Simulation summary

DFT-LDA predicts that a (100) slab of niobium arsenide NbAs$_2$ [No. 12] (thickness t = 4.1 Å) has a work function of 5.2 eV.
DFT (PBEsol) predicts that CuAl2-type Zr$_2$Ni(101) surface (thickness t = 6.0 Å) has a work function of 3.6 eV.
DFT (PBEsol) predicts that an isolated sheet of 2H-TaS$_2$ (4L) has a work function of 6.0 eV. In the lab, TaS2 (P63/mmc) shows a work function of 5.6 eV.
DFT-LDA gives FeB-type ZrSi(100) surface (thickness t = 6.9 Å) a work function of 3.0 eV.
r2SCAN meta-GGA gives a neutral Sb vacancy (site 1 of 4) in a sheet of Bi$_2$Sb$_4$Te$_9$ (30-site supercell) (remark: doubtful) a work function of 5.3 eV.
DFT (PBE) gives a (110) slab of HfPtBi intermetallic [No. 107] (thickness t = 7.2 Å) a work function of 3.9 eV.
vdW-DF-C09 predicts that Nb$_2$CN(11-20) surface [No. 156] (thickness t = 9.9 Å) has a work function of 3.8 eV.
WC gives a (11-20) slab of platinum cobalt oxide PtCoO$_2$ [No. 166] (thickness t = 7.1 Å) a work function of 4.6 eV.
DFT (PBE) predicts that a (110) slab of tungsten molybdenum silicide W$_2$MoSi$_6$ [No. 69] (thickness t = 3.9 Å) has a work function of 4.8 eV.
DFT (PBE) predicts that a (11-20) slab of IrCuAl$_3$ intermetallic [No. 156] (thickness t = 4.2 Å) has a work function of 4.6 eV.
HSE03 gives a sheet of SnSiSTe3 (remark: doubtful: this k-mesh is coarse for a metal) a work function of 4.9 eV.
DFT (PBEsol) gives neutral antisite Bi on the Te sublattice in a sheet of Bi$_2$Te$_2$Se (biaxial strain ε$_∥$ = -1%, cell size 35 atoms) (remark: doubtful) a work function of 5.3 eV.